Simulation summary

Formula; Symmetry; Case; Theory; V/N [Å^3/atom]; experiment
paraelectric SnPS₃; -; biaxially strained by -0.75% in the (001) plane; PET-OMat-S (machine-learned potential); 24.1; unstrained SnPS3 (P21/c): volume = 22.66 Å³/atom (diffraction)
CuAu-ordered GaInSb₂; -; biaxially strained by +1% in the (001) plane; DFT-PBE; 34.0; -
V₂InLaO₈; I4̄m2; -; PET-MAD-S 1.6 (machine-learned potential); 13.7; -
NiPdGeSi; P4mm; -; DFT-PBEsol; 13.4; -